Simulation summary

When Cd₄Y [I4/m] is calculated with r2SCAN+rVV10, the calculated energy band gap is 0.0 eV.
When calcite-type AlBO₃ [R3̄c] is calculated with hybrid DFT (HSE06), the calculated energy band gap is 7.9 eV.
We ran optB86b-vdW on Ti3Mn [Fm-3m] and found that its calculated energy band gap is 0.0 eV.
When HP-Bi₂O₃ is calculated with hybrid DFT (HSE06), the calculated energy band gap is 2.6 eV. Experiment gives Bi2O3 (P21/c) a band gap of 2.8 eV (approximate).
When RhSrF₆ [P1̄] is calculated with DFT (r2SCAN), the calculated energy band gap is 0.5 eV.
We ran hybrid DFT (HSE06) on TlAc3O6 [Cmc21] and found that its calculated energy band gap is 3.0 eV.
When SbO₅As [P2₁2₁2₁] is calculated with HSEsol, the calculated energy band gap is 4.2 eV.
When AlAg₂BS₄ [I4̄] is calculated with r2SCAN+rVV10, the calculated energy band gap is 2.6 eV.
When Bi₂OS₂ [P4/nmm] is calculated with HSE06+D3, the calculated energy band gap is 1.2 eV. In the lab, it shows an optical gap of 0.99 eV (from a Tauc plot that assumes a direct transition, at an unstated temperature, by diffuse reflectance, on a powder).
When Al₂Cu₂Te₃S [C2] is calculated with hybrid DFT (HSE06), the calculated energy band gap is 2.1 eV.
When V₂SiO₅ [I4₁/amd] is calculated with hybrid DFT (HSE06), the calculated energy band gap is 3.0 eV.
We ran hybrid DFT (HSE06) on AlAgSiTe₄ [I4̄] and found that its calculated energy band gap is 1.8 eV.
We ran r2SCAN+U on Ni₃Na₄Sb₂O₁₀ [C2/m] and found that its calculated energy band gap is 2.8 eV.
We ran hybrid DFT (HSE06) on CdAg₂GeS₄ [Pna2₁] and found that its calculated energy band gap is 2.0 eV. Measurements on CdAg2GeS4 (Pna21) find a band gap of 2.32 eV (UV/vis/NIR diffuse reflectance).
When RuNaO₂ [C2/m] is calculated with DFT (r2SCAN), the calculated energy band gap is 0.0 eV.
When InRh₂Te [P2₁/c] is calculated with DFT (r2SCAN), the calculated energy band gap is 0.0 eV.
We ran hybrid DFT (HSE06) on AlGeSe₃ [P3̄1m] and found that its calculated energy band gap is 2.1 eV.
When WPb₃O₆ [C2/c] is calculated with hybrid DFT (HSE06), the calculated energy band gap is 3.5 eV.
When UMg₂SrN₄ [I4̄2m] is calculated with DFT (r2SCAN), the calculated energy band gap is 1.0 eV.
We ran HSEsol on ordered CdTe₀.₇₅Se₀.₂₅ [Pmm2] and found that its calculated energy band gap is 1.3 eV.
We ran r2SCAN+rVV10 on SrGe2 [Pnma] and found that its calculated energy band gap is 0.6 eV.
When Zn₂BaO₃ [Pna2₁] is calculated with DD-r2SCANH with spin-orbit coupling, the calculated energy band gap is 4.6 eV.
We ran r2SCAN+rVV10 on Pb2MoO5 [C2/m] and found that its calculated energy band gap is 2.9 eV. When Pb2MoO5 (C2/m) is measured, the band gap is 4.25 eV (single crystal, optical absorption edge).
When monoclinic ZnP₂ is calculated with hybrid DFT (HSE06), the calculated energy band gap is 1.4 eV. As measured, it has a band gap of 1.6 eV (a direct gap, at an unstated temperature, from exciton absorption spectra).